First-principles data

cubic calcium titanate (at a pressure of 1.5 GPa) was studied in PET-OMAD-S (machine-learned potential), where its V/N equals 11.2 A^3/atom. Experimentally, CaTiO3 (Pnma) at ambient pressure has a volume of 11.18 Å³/atom (diffraction).